DFT-r2SCAN predicts that A15 Nb3Sb has a ν_VRH of 0.290, an isotropic aggregate V_P of 5.760 km/s, a v_t (polycrystal) of 3.132 km/s and a Debye temperature derived from elastic moduli of 394.1 K. Measurements on it find a Debye temperature of 345 K (by calorimetry).
DFT-HSE06 gives V2MoFe (Fm-3m, No. 225) a ν_VRH of 0.274, an isotropic aggregate V_P of 7.171 km/s, a v_t (polycrystal) of 4.004 km/s and a Debye temperature derived from elastic moduli of 568.5 K.
DFT-PBEsol gives NbV2 (Fd-3m, No. 227) a ν_VRH of 0.431, an isotropic aggregate V_P of 5.697 km/s, a v_t (polycrystal) of 1.981 km/s and a Debye temperature derived from elastic moduli of 273.5 K.
DFT-PBEsol gives RbBaAs (F-43m) a ν_VRH of 0.319, an isotropic aggregate V_P of 2.929 km/s, a v_t (polycrystal) of 1.510 km/s and a Debye temperature derived from elastic moduli of 146.8 K.
DFT-PBEsol predicts that Ir3Mg (Cmmm, No. 65) has a ν_VRH of 0.280, an isotropic aggregate V_P of 5.126 km/s, a v_t (polycrystal) of 2.835 km/s and a Debye temperature derived from elastic moduli of 387.7 K.
DFT-PBEsol predicts that TlPN2 (Fd-3m) has a ν_VRH of 0.269, an isotropic aggregate V_P of 6.203 km/s, a v_t (polycrystal) of 3.486 km/s and a Debye temperature derived from elastic moduli of 489.9 K.
DFT-r2SCAN gives NbCo4Ga (F-43m, No. 216) a ν_VRH of 0.332, an isotropic aggregate V_P of 6.240 km/s, a v_t (polycrystal) of 3.131 km/s and a Debye temperature derived from elastic moduli of 458.3 K.
DFT-HSE06 predicts that Ta3Pd (Pm-3n, No. 223) has a ν_VRH of 0.305, an isotropic aggregate V_P of 4.759 km/s, a v_t (polycrystal) of 2.521 km/s and a Debye temperature derived from elastic moduli of 324.9 K.
DFT-r2SCAN gives CaLaRhCo (Amm2, No. 38) (remark: doubtful: it relaxed to a cell whose proportions differ from the given one's by over 8%) a ν_VRH of 0.328, an isotropic aggregate V_P of 3.524 km/s, a v_t (polycrystal) of 1.782 km/s and a Debye temperature derived from elastic moduli of 206.4 K.
DFT-PBEsol predicts that ZrTaIr2 (Pm, No. 6) has a ν_VRH of 0.368, an isotropic aggregate V_P of 4.517 km/s, a v_t (polycrystal) of 2.065 km/s and a Debye temperature derived from elastic moduli of 269.8 K.
DFT-PBEsol gives MnNi3S4 (P-43m, No. 215) a ν_VRH of 0.310, an isotropic aggregate V_P of 5.122 km/s, a v_t (polycrystal) of 2.687 km/s and a Debye temperature derived from elastic moduli of 353.2 K.
DFT (LDA) predicts that BaAlF6 (Fm-3m) has a ν_VRH of 0.368.
DFT-PBEsol predicts that zinc-blende magnesium selenide (at 1 GPa) has a ν_VRH of 0.373, an isotropic aggregate V_P of 4.624 km/s, a v_t (polycrystal) of 2.082 km/s and a Debye temperature derived from elastic moduli of 237.1 K.
DFT-PBEsol predicts that ordered Sr0.5Ca0.5Ag (Amm2, No. 38) has a ν_VRH of 0.308, an isotropic aggregate V_P of 3.319 km/s, a v_t (polycrystal) of 1.750 km/s and a Debye temperature derived from elastic moduli of 191.7 K.
DFT-PBEsol gives Mo2PtCu (Pmm2, No. 25) a ν_VRH of 0.355, an isotropic aggregate V_P of 5.367 km/s, a v_t (polycrystal) of 2.545 km/s and a Debye temperature derived from elastic moduli of 352.0 K.
DFT-PBEsol gives Nb3Au (Pm-3n) a ν_VRH of 0.346, an isotropic aggregate V_P of 5.077 km/s, a v_t (polycrystal) of 2.466 km/s and a Debye temperature derived from elastic moduli of 319.1 K. Experiment gives it a Debye temperature of 280 K (A15, calorimetric).
vdW-DF3-opt1 predicts that yttrium orthoniobate (F-43m, No. 216) has a ν_VRH of 0.438, an isotropic aggregate V_P of 6.056 km/s, a v_t (polycrystal) of 2.014 km/s and a Debye temperature derived from elastic moduli of 214.9 K.
DFT-PBEsol predicts that Cr3Si-type V3Ni has a ν_VRH of 0.295, an isotropic aggregate V_P of 7.051 km/s, a v_t (polycrystal) of 3.800 km/s and a Debye temperature derived from elastic moduli of 548.2 K.
DFT-PBEsol predicts that Ba2ScBiO6 (Fm-3m, No. 225) has a ν_VRH of 0.240, an isotropic aggregate V_P of 5.911 km/s, a v_t (polycrystal) of 3.457 km/s and a Debye temperature derived from elastic moduli of 467.8 K.
DFT-PBEsol gives ZrRh2 (Fd-3m, No. 227) a ν_VRH of 0.301, an isotropic aggregate V_P of 5.940 km/s, a v_t (polycrystal) of 3.170 km/s and a Debye temperature derived from elastic moduli of 417.9 K.
DFT-PBEsol predicts that Mo2RuNi (Cmmm) has a ν_VRH of 0.316, an isotropic aggregate V_P of 6.413 km/s, a v_t (polycrystal) of 3.328 km/s and a Debye temperature derived from elastic moduli of 464.6 K.
DFT-HSE06 gives NiAlP (F-43m) a ν_VRH of 0.349, an isotropic aggregate V_P of 6.763 km/s, a v_t (polycrystal) of 3.253 km/s and a Debye temperature derived from elastic moduli of 460.0 K.
DFT-PBEsol gives half-Heusler LiCdP a ν_VRH of 0.232, an isotropic aggregate V_P of 4.997 km/s, a v_t (polycrystal) of 2.954 km/s and a Debye temperature derived from elastic moduli of 369.0 K.
DFT-PBEsol gives Pt2RhZn (Pmm2, No. 25) a ν_VRH of 0.356, an isotropic aggregate V_P of 4.576 km/s, a v_t (polycrystal) of 2.166 km/s and a Debye temperature derived from elastic moduli of 299.2 K.